Calculated properties

compound & symmetry & system & theory & theoretical energy band gap [eV] & lab value \\
\hline
PbSi$_5$C$_3$Ge$_3$ & P3m1, No. 156 & at 4 GPa & rev-vdW-DF2 & 0.0 & - \\
Nb$_4$AsP$_3$ & Fdd2, No. 43 & - & PBEsol & 0.0 & - \\
MgZnGeO4 & I212121 & - & revPBE+D3(BJ) & 2.6 & - \\
Mo$_4$S$_7$Se & Pm, No. 6 & - & mBJ & 1.0 & - \\
Mo$_4$S$_5$Se$_3$ & Pm, No. 6 & -2.4% biaxial strain in the (001) plane & LDA (VWN) & 0.7 & - \\
Co-Cu-Al compound CoCuAl$_2$ & P4/mmm, No. 123 & at 2.5 GPa & PBE & 0.0 & - \\
ZrGeO4 & Cmmm & - & GW (G₀W₀@PBE) & 3.0 & - \\
ScBi$_2$FeO$_6$ (scandium bismuth iron oxide) & R3, No. 146 & +1.2% biaxial strain in the (0001) plane & PBEsol & 0.9 & - \\
Pb$_2$Cs$_2$Br$_3$I$_3$ & Cmmm, No. 65 & - & PBE0@PBE & 2.5 & Pb2Cs2Br3I3 (alloy, Pnma): band gap 2.17 eV (film, 295 K, optical absorption) \\
Ba2SnTiO6 & P4mm & - & HSEsol & 3.6 & - \\
TaNb$_2$N$_3$ (tantalum niobium nitride) & R32, No. 155 & -3% biaxial strain in the (0001) plane & r2SCAN & 0.0 & - \\
BC$_2$N & Pmm2, No. 25 & +4.5% uniaxial strain along [010], other dimensions held & r2SCAN & 1.5 & unstrained BC2N (phase not stated): band gap 2.0 eV \\